Simulation summary

TiTaGeSi3 (space group C2); DFT (PBEsol); theoretical energy gap 0.00 eV
Al$_3$Nb (space group No. 139); r2SCAN meta-GGA; crystallographic density D$_x$ 4.601 g/cm³; average nearest-neighbor distance ⟨d$_{NN}$⟩ 2.743 angstrom; lattice parameter a 3.880 angstrom; unit cell dimension c 16.67 angstrom; mean distance d$_{avg}$ of the 12 nearest atoms from the Nb site 2.813 angstrom [lab value: a = 5.427, c = 8.584 Å (tetragonal); Al3Nb (DO22, I4/mmm): density = 4.5 g/cm³ (approximate)]
Si$_2$CO$_6$ (space group No. 5), pressure: 6 GPa; HSE06@PBE; theoretical energy gap 8.78 eV
Na2Pd3Ni3Ge4 (space group P6/mmm), -1% uniaxial strain along [0001]; DFT (PBE); mean transverse normal strain 0.528 %
NiPtGe$_2$ (space group No. 26); DFT (PBEsol); mean density of states in a window of roughly ±0.2 eV centred on E$_F$ 0.286 states/eV per atom
Bi3SbTe6, sheet, +0.8% biaxial strain in its plane; HSE06@PBE; ionization potential 5.55 eV
Ge3Si (space group P3m1), +1.2% biaxial strain in the (0001) plane; DFT (PBEsol); perpendicular strain ε$_⊥$ along the (0001) normal -0.439 %
V$_2$CO$_2$, 2D form; DFT (PBE); mean density of states in a window of roughly ±0.2 eV centred on E$_F$ 0.350 states/eV per atom
BiTeI (space group P63mc); PBE+D3(BJ) (remark: doubtful); static relative permittivity 25.8
rock-salt CdTe (space group Fm-3m); DFT (PBE); volume 29.0 A^3/atom [lab value: CdTe (F-43m): volume = 34.01 Å³/atom (diffraction)]
rhombohedral FeBiO$_3$, -1.5% (0001) biaxial strain; CHGNet 0.3.0 (machine-learned potential); volume 12.6 A^3/atom [lab value: unstrained FeBiO3 (R3c): volume = 12.36 Å³/atom (296 K, diffraction)]
NbLuO$_4$ (space group No. 115), pressure: 4 GPa; PW91; theoretical minimum vertical band gap 1.930 eV
MnFePtCo9 (space group P3m1); PET-OMat-S (machine-learned potential); compression modulus 148 GPa
cubic PbCsBr$_3$; PBEsol+D3; volume 39.2 A^3/atom [lab value: volume = 40.45 Å³/atom (diffraction)]
Ag$_5$F$_3$Cl$_2$ (space group No. 166), pressure: 3 GPa; PET-MAD-S 1.6 (machine-learned potential); volume 15.9 A^3/atom
AlW$_3$C$_2$ (space group No. 194), -2.4% [0001] uniaxial strain; DFT-LDA; theoretical energy gap 0.00 eV
PtNiGe (space group Pm), -1% uniaxial strain along [001]; DFT (PBEsol); volume 13.6 A^3/atom
LuInO$_3$ (space group No. 156); MACE-MPA-0 (machine-learned potential); compression modulus 156 GPa
half-Heusler FeTaSb; WC; volume 17.1 A^3/atom
SnPbO$_3$ (space group No. 38), biaxially strained by +2.25% in the (010) plane, cell otherwise fixed; DFT (PBE); lowest Γ-point phonon frequency excluding acoustic modes (imaginary reported as negative) -70.27 1/cm
L12 PtFe$_3$ (space group No. 221); DFT (PBE); net spin moment 2.16 Bohr magnetons per atom [lab value: saturation moment per atom = 2.2 μB (Cu3Au (L1_2) type, ordered, extrapolated to 0 K, magnetization)]
HfGeO$_4$ (space group No. 115); GW (G0W0 from PBE); theoretical energy gap 2.02 eV
ordered MnS$_{0.5}$Se$_{0.5}$ (space group No. 21); DFT (PBE); volume 22.4 A^3/atom
WC-type NbN (space group No. 187), -1.2% (10$\bar{1}$0) biaxial strain; PET-OMat-S (machine-learned potential); lowest Γ-point phonon frequency excluding acoustic modes (imaginary reported as negative) 530.4 1/cm
PX-phase TiPbO$_3$; HSE06 hybrid DFT; theoretical minimum vertical band gap 3.655 eV
InAuCa$_2$O$_4$ (space group No. 123); MACE-MPA-0 (machine-learned potential); stiffness matrix element C11 216.2 GPa; stiffness matrix element C12 159.1 GPa; stiffness matrix element C13 5.88 GPa; stiffness matrix element C33 123.6 GPa; stiffness matrix element C44 -1.20 GPa
ordered Hg$_{0.5}$Zn$_{0.5}$Se$_{0.5}$Te$_{0.5}$ (space group No. 25); DFT-LDA (remark: without LO-TO splitting); maximum zone-center phonon frequency (no LO-TO splitting) 202 1/cm
Ga$_3$As$_2$Bi (space group No. 119), at the lattice parameters of Ga$_3$As$_2$Sb; r2SCAN meta-GGA; compression modulus 70 GPa
InSc$_4$Y$_3$N$_8$ (space group No. 6), pressure: 1.5 GPa; DFT (PBE); lattice parameter a 5.763 angstrom; unit-cell edge length b 3.315 angstrom; unit cell dimension c 10.93 angstrom; crystallographic density D$_x$ 5.437 g/cm³; average nearest-neighbor distance ⟨d$_{NN}$⟩ 2.284 angstrom; shortest Sc nearest-neighbour distance 2.217 angstrom
ordered Ga$_{0.75}$Al$_{0.25}$As (space group No. 156); SevenNet-l3i5 (machine-learned potential); volume 23.8 A^3/atom
YbScSi2 (space group Amm2), +1.5% biaxial strain in the (100) plane, other dimensions held; MACE-MPA-0 (machine-learned potential); E(ε) − E(0) 4.535 meV atom⁻¹; average in-plane normal stress (+ tensile, − compressive) 2.307 GPa
ordered ZnS$_{0.5}$Te$_{0.5}$ (space group No. 160); PET-OMAD-S (machine-learned potential); Voigt–Reuss–Hill shear modulus 25.74 GPa; VRH Young's modulus 67.30 GPa; stiffness matrix element C11 99.78 GPa; stiffness matrix element C12 37.95 GPa; stiffness matrix element C13 34.80 GPa; stiffness matrix element C33 108.8 GPa